hexagonal molybdenum phosphide (No. 187)
functional: GGA-PBEsol
ρ(300 K): 10.1 μΩ-cm

tetragonal InNaSb2 (No. 113)
functional: a learned potential
relative energy of the lowest competing CSP structure (this crystal = 0, both MLIP-relaxed): -9 meV atom⁻¹

tetragonal As4Cd2SiSn (No. 82)
functional: HSE06+D3
computed minimum vertical gap between the valence and conduction bands: 1.11 eV
computed Eg (with SOC): 1.03 eV
density ρ: 5.57 g/cc
energy above the convex hull of competing phases: 3 meV atom⁻¹

trigonal B2OS2 (No. 164)
functional: HSE
net spin moment: 0.00 Bohr magnetons per atom

Cr4C3N (Pmm2)
functional: r²SCAN
net spin moment: 0.00 Bohr magnetons per atom

trigonal O12Si3W2 (No. 150)
functional: r²SCAN
E_form: -2.65 eV per atom

NaCuAl2Te4 (C2/m)
functional: r2SCAN+rVV10
G-modulus: 12 GPa
tensile modulus: 30 GPa

triclinic AsK3LiNa2P17 (No. 1)
functional: HSE
net spin moment: 0.00 Bohr magnetons per atom

hexagonal PSi2Ti6 (No. 189)
functional: r²SCAN
ρ(300 K): 29.1 μΩ-cm

hexagonal Ga3NO3 (No. 176)
functional: HSE
volume per atom: 13.1 Å³/atom

monoclinic tungstic oxide (No. 3)
functional: r²SCAN
volume per atom: 14.3 Å³/atom
observed: WO3 (P21/c): volume = 13.24 Å³/atom (diffraction)

hexagonal Ga3Mo2Se7 (No. 174)
functional: r2SCAN+rVV10
E_form: -0.70 eV per atom